First-principles data

crystal  space group  system  method  remark  result  experiment
Ge, doped with 10^20.57 cm⁻³ Ga, grown at 900 °C  -  -  HSE (25% exact exchange in Si, 33% in Ge) defect energies with mass action  -  log10 of the solubility limit in cm⁻³ 20.72  -
Na4Mg3Sb2O10  P1  -  DFT (r2SCAN)  -  cell volume per atom 11.8 Å³ per atom  -
CdAl2Te4  No. 121  -  HSE06+D3  -  formation energy -0.50 eV per atom  -
AlB2-type ZrB2  P6/mmm  -  r2SCAN+rVV10  -  cell volume per atom 10.2 Å³ per atom  volume 10.18 Å³/atom (diffraction)
FeB-type HfSi  Pnma  -  DFT (r2SCAN)  -  formation energy -0.86 eV per atom  formation enthalpy -142.26 kJ/mol, or -0.73719 eV/atom
In2O3: In2O3 with 2 Sn added and 3 In removed, in charge state −1, structure 9ad3a2  -  -  Ours   (PBEsol)  -  E − E_start 2.01 eV  -
FeOCl-type zirconium nitride chloride  -  (001) face  r2SCAN+rVV10  -  ionization energy (IE) calculated with a semilocal XC functional 6.78 eV; semilocal electron affinity χ = E_vac − EC 4.55 eV  -
scandium vanadate  No. 63  -  DFT (r2SCAN)  -  net magnetic moment μ 0.00 Bohr magnetons per atom  -
CsBaRh4Ge4  Cmmm  (010) surface, another cut  DFT (r2SCAN)  -  surface energy 0.70 J m⁻²  -
Cd3S2F2  No. 137  -  r2SCAN+rVV10  -  theoretical density 5.24 g/cm3; formation energy with respect to competing phases 33 meV per atom; atomisation energy per atom 3.20 eV per atom  -
sodium silicide  No. 15  -  DFT (r2SCAN)  -  cell volume per atom 23.7 Å³ per atom  volume 24.23 Å³/atom (293 K, diffraction)
AlIn3As4 strained by +2%  -  -  DFT-PBEsol  -  energy relative to the constituent binaries 7.7 meV per atom  -
LiReO2F4  P-421m  -  r2SCAN+rVV10  -  calculated electronic band gap 3.77 eV  -
Ba2CaF6  No. 14  -  r2SCAN+rVV10  -  formation energy -4.22 eV per atom  -
BaRh2  Imma  (011) surface  DFT (r2SCAN)  -  surface energy 0.28 J m⁻²  -
SrThAl4  No. 191  interstitial H atom  DFT (r2SCAN)  -  binding energy of a single interstitial H atom 0.39 eV; excess volume of the cell with one added H atom over the pristine cell -1.3 Å3; ΔM_tot of the cell on adding one H atom 0.00 μB  -
W2BS2  No. 194  -  DFT (r2SCAN)  -  theoretical density 9.24 g/cm3; atomisation energy per atom 6.09 eV per atom; total DOS at the Fermi energy 0.525 per eV per atom  -
AcPt2Ge2  No. 139  -  DFT (r2SCAN)  -  net magnetic moment μ 0.00 Bohr magnetons per atom  -
ZrCoBi  F-43m  -  DFT (r2SCAN)  -  formation energy -0.42 eV per atom  -
CaLa2Pt2  No. 59  -  r2SCAN+rVV10  -  cell volume per atom 28.6 Å³ per atom  -
LaNi2Si2  I4/mmm  (001) surface, no spin  r2SCAN+rVV10  -  WF 1.88 eV  -
ZrTeI  No. 59  -  r2SCAN+rVV10  -  formation energy -1.07 eV per atom  -
fourfold-coordinated vacancy in HfO2 at Δμ(O) = −1.9 eV  -  -  VASP (PBEsol, Makov-Payne)  Fermi level 2 eV below the conduction edge  formation energy E_f 3.65 eV  -
KCuSc2Te4  R3m  -  r2SCAN+rVV10  -  theoretical density 5.05 g/cm3; formation energy with respect to competing phases 14 meV per atom; atomisation energy per atom 4.13 eV per atom  -
VCr4Ge3  No. 140  -  DFT (LDA)  -  theoretical density 8.15 g/cm3; total DOS at the Fermi energy 0.98 per eV per atom  -
Al12Ga24N36 containing silicon as an impurity  -  -  VASP (PBE+U)  -  defect level (VBM = 0) 1.844 eV; DLTS peak temperature Tm 1840 K; radiative capture coefficient for electrons 0.168 10⁻¹³ cm³/s  -
CaZn2P2  No. 164  -  r2SCAN+rVV10  -  formation energy -0.84 eV per atom  -
BaCeN2  No. 166  -  DFT (r2SCAN)  -  weighted surface energy of the Wulff shape 0.44 J m⁻²; surface area fraction of the dominant form on the equilibrium crystal shape 99 %; flatness of the minimum-surface-energy crystal shape 1; elongation of the crystal's equilibrium form 1.04; Wulff shape sphericity Ψ 0.81; formation energy of a 5-nanometer particle -1.166 eV per atom  -
GaP with 3×10¹³ cm⁻³ Cd at +0.1% strain  -  -  VASP (r2SCAN)  -  dopant ionisation energy 72.2 meV; freeze-out temperature 81.1 K  -
platinum(IV) sulfide  No. 14  -  hybrid DFT (HSE06)  -  calculated electronic band gap 2.42 eV  PtS2 (P-3m1): band gap 0.95 eV
ZnRhF5  No. 15  -  DFT (r2SCAN)  -  cell volume per atom 12.2 Å³ per atom  -
ZrTa2WC4  No. 65  -  DFT (r2SCAN)  -  theoretical density 12.59 g/cm3; formation energy with respect to competing phases 86 meV per atom; atomisation energy per atom 8.08 eV per atom; total DOS at the Fermi energy 0.30 per eV per atom  -